| compound | symmetry | theory | optical dielectric constant ε$_∞$ calculated with HSE06 | experiment |
|---|---|---|---|---|
| wurtzite GaSb | P6$_3$mc, hexagonal | HSE06, on the structure from r2SCAN+rVV10 | 12.89 | GaSb (F-43m): electronic permittivity = 14.44 |
| Bi2O(SeO3)2 | P42/ncm | HSE06, on the structure from r2SCAN+rVV10 | 4.87 | - |
| rutile GeO$_2$ | - | HSE06, on the structure from B3LYP | 3.92 | electronic permittivity = 4.1 (in the basal plane) |
| KTa(BO$_3$)$_2$ | R$\bar{3}$, rhombohedral | HSE06, on the structure from r2SCAN | 3.02 | - |
| KNa5(O2)3 | Amm2 | HSE06, on the structure from r2SCAN | 2.31 | - |
| 2H-MoSe$_2$ | - | HSE06, on the structure from r2SCAN+D4 | 12.44 | electronic permittivity = 17.1 (2H, in the basal plane, infrared reflectivity) |
| triclinic perovskite BiNiO$_3$ | - | HSE06, on the structure from r2SCAN+U | 6.69 | - |
| SiO$_2$ | C2/m, monoclinic | HSE06, on the structure from r2SCAN | 2.36 | SiO2 (α-quartz, P3121): electronic permittivity = 2.4 |